{"compound": "tetragonal ZrPt12In3", "space_group": "P4/mmm, #123", "system": "gallium atom occupying an indium lattice site (GaIn) (site 2 of 2), 1 in 6", "method": "r2SCAN meta-GGA", "unit cell dimension a [Å]": 4.009, "lattice constant c [Å]": 15.97, "avg. dopant–NN distance (12 neighbors) [Å]": 2.805, "per-atom volume change ΔV/V_0 [%]": -0.899}
{"compound": "PdNi2Si4", "space_group": "R-3m", "system": "(10-11) surface, 12.6 Å film", "method": "N12", "remark": "doubtful: it includes the strain energy of another functional's geometry", "E_surf [J/m2]": 1.52}
{"compound": "orthorhombic Zn3V2O8", "space_group": "Cmce, #64", "system": "rhenium atom occupying a zinc lattice site (Re_Zn) (site 2 of 2), 1 in 6", "measured": "undoped Zn3V2O8 (Cmce): band gap = 2.96 eV (powder, UV-vis absorption edge with integrating sphere)", "method": "PBEsol0", "remark": "doubtful", "theoretical max. energy gap near E_F [eV]": 1.819, "theoretical energy gap between occupied and unoccupied states [eV]": 1.819, "cell spin magnetic moment [μ_B]": 1, "largest local magnetic moment (spin contribution) [μ_B]": 2.249}
{"compound": "YTaN2O", "space_group": "Pmc21", "system": "(010) surface, 12.2 Å film", "method": "HSE06 hybrid DFT", "mean nearest-neighbour (NN) spacing [Å]": 2.020, "film thickness t from the outermost nuclear positions [Å]": 10.65, "min. internuclear distance [Å]": 1.891}
{"compound": "Nb5Tl", "space_group": "Cmmm", "method": "PET-OMat-S (machine-learned potential)", "average volume per atom [A^3/atom]": 19.0}
{"compound": "rhombohedral Mg2SeTe(11-20) surface", "space_group": "R-3m, #166", "system": "8.0 Å film", "method": "HSE06 hybrid DFT", "theoretical lowest direct bandgap [eV]": 1.944}
{"compound": "RhNiP", "space_group": "P4/nmm", "system": "Al substituting for Ni, 1 in 8", "method": "DFT-LDA", "remark": "doubtful: it includes the strain energy of another functional's geometry", "substitution energy [eV]": 1.75}
{"compound": "monoclinic Ca3Mg2Al7(100) surface", "space_group": "C2/m, #12", "system": "4.6 Å film", "method": "DFT-LDA", "WF [eV]": 3.52}
{"compound": "cubic Fe2Al3Si", "space_group": "Fd-3m, #227", "system": "cobalt atom occupying a silicon lattice site (CoSi), 1 in 4", "method": "PET-OMat-S (machine-learned potential)", "substitution energy [eV]": 0.97}
{"compound": "Mn3GeC", "space_group": "I4/mcm", "system": "O substituting for C, 1 in 8", "method": "r2SCAN meta-GGA", "remark": "doubtful", "substitution energy [eV]": -2.16}
{"compound": "tetragonal TiFePt2(100) surface", "space_group": "I4/mmm, #139", "system": "5.8 Å film", "method": "EAM (force field)", "E_surf [J/m2]": 2.30}
{"compound": "In5GaP5Sb", "space_group": "Pmm2", "method": "HSE06 hybrid DFT", "theoretical max. energy gap near E_F [eV]": 0.785, "theoretical energy gap between occupied and unoccupied states [eV]": 0.785}